DFT results

## h-BN (P63/mmc), +3.6% strain applied along the [1-100] axis
HSE results
calculated direct band gap: 5.761 eV
measured: BN (hexagonal (layered), P63/mmc): smallest direct gap 6.42 eV (film, 300 K, photocurrent excitation spectroscopy)

## Al2SbBi (I-42d)
HSE results
calculated direct band gap: 1.149 eV

## Rb2Ga2SiGe (P-6m2), +3% biaxial strain in (0001), no Poisson relaxation
HSE results
calculated direct band gap: 0.409 eV
E_strained − E_unstrained: 19.64 meV per atom
average in-plane stress (tensile positive): 3.235 GPa

## ZrS2 (R-3m)
DD-PBE0 results
calculated direct band gap: 2.247 eV

## LiLa2AuO2S2 (P-4m2)
MVS results
calculated direct band gap: 2.308 eV

## GaAlSb2 (R3m), P = 2 GPa
HSE12s results
calculated direct band gap: 1.187 eV

## pyrite-type SnO2 (Pa-3)
DD-RSH-CAM results
calculated direct band gap: 3.849 eV
measured: SnO2 (P42/mnm): band gap 3.5 eV (n-type electrode)

## RbKO2 (C2/c), +0.75% strain applied along the [001] axis
HSE results
calculated direct band gap: 3.718 eV
E_strained − E_unstrained: 0.117 meV per atom
uniaxial tensile stress (negative in compression): 0.242 GPa

## LaAgOS (Cmme)
LDA results
calculated direct band gap: 1.609 eV

## AlS (Pnnm)
HSE results
calculated direct band gap: 2.710 eV

## Al3B2As5 (R3m), +2.4% (10-10) biaxial strain
LDA results
calculated direct band gap: 0.448 eV

## MgHgS2 (R3m), P = 1 GPa
HSE results
calculated direct band gap: 1.693 eV

## Cd3In2GaP3Se3 (Cm)
HISS+SOC results
calculated direct band gap: 1.804 eV

## ScGaAl2N4 (P3m1)
GGA-PBEsol results
calculated direct band gap: 3.060 eV

## IrAsS (P213), in the IrSbS lattice
GGA-PBEsol results
calculated direct band gap: 1.699 eV

## AlN (Fm-3m), P = 5 GPa
r²SCANh results
calculated direct band gap: 7.655 eV
measured: AlN (F-43m): smallest direct gap 5.93 eV (film, spectroscopic ellipsometry)

## Al3P2As (Pmn21)
HISS results
calculated direct band gap: 2.291 eV

## Pb3SeTe2 (C2/c)
B3LYP results
calculated direct band gap: 1.418 eV

## Sn2O3 (P21/c), -2.25% (001) biaxial strain
r²SCAN results
calculated direct band gap: 1.772 eV

## PbClI (Pnma)
evGW0@PBEsol results
calculated direct band gap: 3.584 eV

## Cd4ZnSeTe4 (I-4m2), -0.75% (001) biaxial strain
r²SCAN results
calculated direct band gap: 1.085 eV

## Na3HF2 (Immm), -1.6% strain applied along the [001] axis
HSE results
calculated direct band gap: 6.966 eV

## Ta2O5 (Cmmm), optimized from a Cmmm geometry
r²SCAN0 results
calculated direct band gap: 5.304 eV
measured: Ta2O5 (Amm2): band gap 4.0 eV (powder, diffuse reflectance)

## AgAlSiSe4 (I-4)
GGA-PBEsol results
calculated direct band gap: 2.062 eV

## ZnGa2O4 (Cmcm)
LDA results
calculated direct band gap: 2.038 eV

## Ca2PtSe (R-3m)
DD-RSH-CAM results
calculated direct band gap: 1.647 eV

## Pb3Ge2Se2Te3 (Imm2)
HSE results
calculated direct band gap: 0.892 eV

## Ga2Te5 (I4/m), under +3.6% shear between [001] and [110]
MGGAC results
calculated direct band gap: 1.826 eV
measured: Ga2Te5 (I4/m): smallest direct gap 1.36 eV (film, optical absorption corrected for scattering)

## Hg2Zn2Se3Te (Cm), +2.4% biaxial strain in (001), no Poisson relaxation
HSE results
calculated direct band gap: 0.598 eV

## Lu2S3 (Pnma), in the Sb2S3 lattice
optB88-vdW results
calculated direct band gap: 1.653 eV

## CuAu-ordered GaAlAs2
LDA results
calculated direct band gap: 0.872 eV

## Ag2PbO2 (C2/c), -2.4% (010) biaxial strain
GGA-PBEsol results
calculated direct band gap: 1.325 eV